Compound  Space group  System  Functional  Remark  Result  measured
Rh2Pb3  R-3c  (11-23) surface  r2SCAN  -  E_surf 0.58 J/m^2  -
AgAlTeSe (0 1 0)  Cc  -  r2SCAN  -  E_surf 0.33 J/m^2  -
La3RuSi3 (lanthanum ruthenium silicide)  C2/m  -  r2SCAN  -  formation enthalpy -0.79 eV/atom  -
InSb3Se6  P21/m  -  a photovoltaic cell's simulation (drift-diffusion, with HSE06's gap and AMSET on r²SCAN's bands)  -  power conversion efficiency (PCE) under sunlight 0.744 %; fill factor (FF) under sunlight 34 %; Isc per watt of incident sunlight 341 mA/W; Voc under sunlight 0.06 V  -
intermetallic Fe3Ir4  I4/mmm  -  r2SCAN  -  spin-spiral stabilization energy relative to the most stable collinear configuration 0.0 meV per magnetic atom; deviation from collinearity of the nearest mutually rotated spins in the spin spiral 0.00 degrees; spin-spiral rotation angle per unit length 0 ° per nm  -
K2PdAs2  Cmcm  -  r²SCAN+rVV10  -  D_calc 4.05 g/cm3; formation energy ΔEcp relative to the most competing phases -68 meV per atom; cohesive energy 3.09 eV/atom  -
Na2NiH5  P4/mmm  compare: elements  BEEF-vdW  -  formation energy calculated with the BEEF-vdW functional -0.123 eV/atom; σ(ΔEf) over the BEEF-vdW ensemble 0.103 eV/atom  -
intermetallic Sc2In  P63/mmc  -  r2SCAN  -  formation enthalpy -0.48 eV/atom  -
LiPrSb  Pnma  -  r2SCAN  -  formation enthalpy -1.04 eV/atom  -
Li2BaTe2  I4/mmm  (103) surface  r2SCAN  -  ionization potential 4.53 eV  -
Sr3CoNbO7 (strontium cobalt niobium oxide)  Aea2  -  r2SCAN  -  magnetization M 0.00 μB/atom  -
TiTaAlC (titanium tantalum aluminum carbide)  P63mc  -  r2SCAN  -  rigidity modulus 134 GPa; E 321 GPa  -
cesium hexafluoroscandate (Cs3ScF6)  P21/c  non-spin-polarized  r²SCAN+rVV10  -  average volume per atom 21.5 Å3/atom  -
Zr5HgPb3  P63/mcm  -  r2SCAN  -  bulk elastic modulus 107 GPa  -
Fe6Si2B  P-62m  -  r2SCAN  -  bulk elastic modulus 208 GPa  -
C15 ZrZn2  -  -  r2SCAN  -  average volume per atom 16.6 Å3/atom  volume = 16.86 Å³/atom (diffraction)
AuInI4 (gold indium iodide)  I-4  -  r²SCAN+rVV10  the crystal is unstable  decomposition energy for loss of solid I -0.26 eV per I atom  -
CuC2N2H10Cl4  P21/c  -  r²SCAN+rVV10  -  bulk elastic modulus 24 GPa  -
ordered Cd0.8Zn0.2Se (1 0 0)  Cmc21  -  r²SCAN+rVV10  -  E_surf 0.44 J/m^2  -
nickel pyrovanadate (Ni2V2O7)  P21/c  -  r²SCAN+U  -  D_calc 4.40 g/cm3; formation energy ΔEcp relative to the most competing phases -5 meV per atom  -
intermetallic ThFeAl  Imma  -  derived from the RPA on the volume (on r²SCAN's orbitals)  -  thorium mass per unit volume (RPA) 6.51 g/cm3  -
AgCoPO4  P-1  -  r²SCAN+U+rVV10  -  rigidity modulus 35 GPa; E 93 GPa  -
Co8N (cobalt nitride)  Fm-3m  -  r²SCAN+DMFT at 600 K with a fixed double counting, paramagnetic  -  Eg (DMFT, paramagnetic) 0.0 eV; maximum root-mean-square z component of the instantaneous local moment in DMFT 1.64 μ_B; DMFT long-time local moment along one axis in the paramagnetic state, maximum over sites 0.90 μ_B  -
Ba2Ti6O13 (barium titanium oxide)  C2/m  (2 0 1) slab  r2SCAN  -  E_surf 1.00 J/m^2  -
LiCo4B4 (lithium cobalt boride)  P42/n  -  r2SCAN  -  largest atom-resolved magnetic moment 0.62 μ_B; saturation magnetic polarisation Js 0.00 T; absolute value of the spin polarization at EF 0.00 %; energy gain of the FM state over the most stable alternative spin configuration -12 meV per magnetic atom  -
V6Mo5Al  Immm  (101) surface  r2SCAN  -  vacuum work function 4.14 eV  -
LaAsS3  Pna21  -  HSE06  -  theoretical VBM–CBM gap 1.79 eV  -
Hf3Fe2Si3 (hafnium iron silicide)  Cmcm  (0 1 0) slab  r2SCAN  -  E_surf 1.89 J/m^2  -
inverse spinel magnesium gallate  Imma  -  r²SCAN+U  -  theoretical VBM–CBM gap 3.45 eV  -
D022 VPt3  I4/mmm  -  r2SCAN  -  largest atom-resolved magnetic moment 1.37 μ_B; saturation magnetic polarisation Js 0.00 T; absolute value of the spin polarization at EF 0.00 %; energy gain of the FM state over the most stable alternative spin configuration -21.1 meV per magnetic atom  saturation moment per atom = 0.025 μB (4.2 K, high-field magnetization to 150 kOe); VPt3 (phase not stated): ordered moment = 1 μB (for V, 1.7 K, atomically ordered)
Zr5Sn3Si  P63/mcm  -  r2SCAN  -  average volume per atom 21.3 Å3/atom  -
LiV2N3 (lithium vanadium nitride)  P63/mcm  -  r2SCAN  -  D_calc 5.04 g/cm3; formation energy ΔEcp relative to the most competing phases 19 meV per atom; cohesive energy 5.34 eV/atom; total density of states (TDOS) at EF 0.24 per eV per atom  -